Computed values

r²SCAN+D3(BJ) gives Cu<sub>2</sub>GeO<sub>3</sub>(010) surface (space group Cc, No. 9) (5.3 Å film) a valence band maximum below the vacuum level of 6.27 eV.
LDA gives a 2D slab of BO<sub>3</sub>Sb (space group P-1, No. 2) (2 layers) a valence band maximum below the vacuum level of 6.07 eV.
r2SCAN gives the (010) surface of Ba2CaMoO6 (space group C2/m) (5.9 Å film) (remark: doubtful) a valence band maximum below the vacuum level of 4.93 eV.
TASK predicts that a 2D slab of BrHIY (space group R3m, No. 160) (1 layer) (remark: doubtful) has a valence band maximum below the vacuum level of 6.66 eV.
PBEsol gives the (101) surface of SnGe4 (space group I41/a) (9.9 Å film, hydrogen-capped) a valence band maximum below the vacuum level of 4.57 eV.
r²SCAN+D3(BJ) predicts that a 2D slab of Se<sub>2</sub>Zr (space group R-3m, No. 166) (4 layers) has a valence band maximum below the vacuum level of 5.94 eV. In experiments on Se2Zr (P-3m1), the ionisation energy is 6.12 eV (single crystal, (001) face, photoemission).
r²SCAN+rVV10 predicts that a neutral C antisite on the Cl site in a sheet of CoC<sub>4</sub>N<sub>2</sub>H<sub>4</sub>Cl<sub>2</sub> (26-atom cell) (remark: doubtful) has a valence band maximum below the vacuum level of 4.77 eV.
optB88-vdW gives Cl<sub>6</sub>InMgV(11-20) surface (space group P312, No. 149) (6.3 Å film) a valence band maximum below the vacuum level of 5.84 eV.
SCAN predicts that the (111) surface of C (space group Fd-3m) (8.2 Å film, hydrogen-capped) has a valence band maximum below the vacuum level of 3.78 eV.
r2SCAN gives Fe<sub>2</sub>O<sub>7</sub>P<sub>2</sub>(010) surface (space group C2/m, No. 12) (4.0 Å film) a valence band maximum below the vacuum level of 4.73 eV.
HSE06 predicts that the (10-11) surface of V6WO12 (space group R-3) (11.2 Å film) has a valence band maximum below the vacuum level of 4.43 eV.
HSE06 predicts that AsSr(100) surface (space group Immm, No. 71) (6.9 Å film) has a valence band maximum below the vacuum level of 3.11 eV.